K<sub>3</sub>Na<sub>2</sub>Cl<sub>5</sub> (space group Immm) / LDA / calculated band gap E<sub>g</sub> 4.69 eV
CdMnCl<sub>4</sub> (space group C2/m), sheet, 2-layer / rev-vdW-DF2 (remark: doubtful) / harmonic average of the effective mass of holes over crystal directions 1.604 m_0
anti-K2NiF4-type Ca<sub>4</sub>Bi<sub>2</sub>O(1 0 0), 7.1 Å thick / PBEsol / γ<sub>surf</sub> 0.95 J/m^2
Sc<sub>2</sub>Ni<sub>2</sub>Sn (space group P4/mbm), neutral Sn<sub>Ni</sub>, vs. pure elements, 30 atoms/cell / PET-OMat-S (machine-learned potential) / defect formation energy 0.68 eV
ScInGa<sub>2</sub>Al<sub>4</sub>P<sub>8</sub> (space group Pm) / r2SCAN / harmonic average of the effective mass of holes over crystal directions 0.418 m_0 / ΔH<sub>mix</sub> relative to InGaAl<sub>2</sub>P<sub>4</sub> (Pm) and ScGaAl<sub>2</sub>P<sub>4</sub> (Pm) -0.175 meV atom⁻¹
Cd<sub>3</sub>SeS<sub>2</sub>(1 0 0) (space group Imm2), 6.3 Å thick / r2SCAN / valence band maximum below the vacuum level 6.03 eV
CrCS(1 0 0) (space group Pmn2<sub>1</sub>), 4.3 Å thick / PBEsol (remark: doubtful: the cell's symmetry or starting geometry may have kept it from a lower structure) / EA 4.24 eV
HfZrSe3Te (space group Pm), sheet, 2 layers / PBE+D3(BJ) / energy of cleavage 0.46 J/m^2
In2AsSb (space group P3m1), (11-20) surface, 6.8 Å film / LDA / EA 4.51 eV
NbReSi(10-10) (space group P-62m), 17.8 Å thick / r2SCAN / calculated band gap E<sub>g</sub> 0.00 eV; vs experiment: bulk NbReSi (Ima2): band gap 0 eV (a metal, no gap)
InGaS<sub>2</sub> (space group R3m) / r2SCAN+rVV10 / cell volume per atom 23.7 A^3/atom
Cs<sub>3</sub>RbBr<sub>2</sub>I<sub>2</sub>(10-10) (space group R-3m), 6.0 Å thick / PBEsol / calculated band gap E<sub>g</sub> 3.11 eV
TaRuN(1 0 0) (space group P4/nmm), 6.0 Å thick / PBE / WF 4.24 eV
Pb2TeSe (space group P4/mmm) / PBEsol / calculated density 8.376 g/cm^3 / ⟨d<sub>NN</sub>⟩ 3.132 Å / average distance from Se to its 6 nearest neighbors 3.134 Å / average distance from Te to its 6 nearest neighbors 3.134 Å
TiTaO<sub>4</sub> (space group Cmmm), -1% biaxial strain in the (100) plane, {110} in the parent tetragonal cell / PBEsol / a-axis lattice constant 6.642 Å / cell length b 6.680 Å / unit-cell edge length c 2.954 Å
MgCd<sub>3</sub>S<sub>2</sub>Se<sub>2</sub>(0 1 0) (space group Cm), 8.4 Å thick / PBE / EA 4.10 eV
Ta4AsP3 (space group C2) / PBEsol / E<sub>form</sub> -0.91 eV atom⁻¹
marcasite-type NiSb<sub>2</sub>(0 0 1), 11.7 Å thick / LDA / D(E) averaged from about 0.2 eV below to about 0.2 eV above E<sub>F</sub> 0.530 states/eV per atom
ZnSiN<sub>2</sub> (space group P3m1) / MACE-MPA-0 (machine-learned potential) / VRH shear modulus G 87.13 GPa / Young's modulus (Voigt–Reuss–Hill average) 222.3 GPa / elastic tensor component C<sub>11</sub> 289.1 GPa / elastic tensor component C<sub>12</sub> 105.1 GPa / elastic tensor component C<sub>13</sub> 76.16 GPa / elastic tensor component C<sub>33</sub> 401.7 GPa
In<sub>2</sub>O<sub>3</sub> (space group C2/m) / MACE-MPA-0 (machine-learned potential) / cell volume per atom 14.6 A^3/atom; vs experiment: In2O3 (R-3c): volume 12.61 Å³/atom (diffraction)
WMoS3Te (space group P-6m2), Sb substituting for S (site 1 of 3), 1 in 18 / PBE+D3(BJ) / energy of substitution 2.45 eV
cubic K<sub>2</sub>PtBr<sub>6</sub>(1 1 1), 12.2 Å thick / r2SCAN+rVV10 (remark: doubtful: it includes the strain energy of another functional's geometry) / γ<sub>surf</sub> 0.15 J/m^2
VMoN<sub>2</sub>(10-10) (space group P6<sub>3</sub>/mmc), 9.7 Å thick / PET-OMat-S (machine-learned potential) / γ<sub>surf</sub> 2.24 J/m^2
FeB-type YNi(0 1 0), 6.1 Å thick / PET-MAD-S 1.6 (machine-learned potential) / γ<sub>surf</sub> 1.43 J/m^2
Ge<sub>2</sub>Si<sub>3</sub>(0 0 1) (space group C2/m), film thickness: 16.1 Å, termination: H / PBEsol / EA 3.81 eV
Zr<sub>2</sub>GeSi<sub>3</sub>N<sub>8</sub> (space group R3m) / PBEsol (remark: doubtful) / static dielectric constant ε<sub>0</sub> 27.9
VPdNi (space group Imm2), (110) surface, 4.3 Å film / PBE / calculated band gap E<sub>g</sub> 0.00 eV
MgCd<sub>3</sub>Zn<sub>2</sub>O<sub>6</sub> (space group P3m1), neutral Vac<sub>Cd</sub> (site 3 of 3), 36-atom simulation cell / r2SCAN / mean outward NN displacement Δr around the defect 0.048 Å / maximum atomic displacement in the host lattice 0.099 Å
Li5Al4 (space group P-3m1) / SevenNet-0 (machine-learned potential) / VRH shear modulus G 16.05 GPa / Young's modulus (Voigt–Reuss–Hill average) 42.31 GPa / elastic tensor component C<sub>11</sub> 79.90 GPa / elastic tensor component C<sub>12</sub> 28.51 GPa / elastic tensor component C<sub>13</sub> 14.09 GPa / elastic tensor component C<sub>33</sub> 77.16 GPa
Li<sub>4</sub>GeSiS<sub>6</sub>(0 1 0) (space group Cm), 5.9 Å thick / PBEsol / EA 3.38 eV
HfO<sub>2</sub>, (100) film, ~8 Å thick / HSE06@PBE / calculated direct band gap 5.892 eV
Pb<sub>3</sub>S<sub>2</sub>Se (space group P-3m1), As<sub>Se</sub>, sublattice concentration 1/4 / LDA (remark: doubtful) / unit-cell edge length c 10.28 Å / volumetric strain based on volume per atom -1.293 %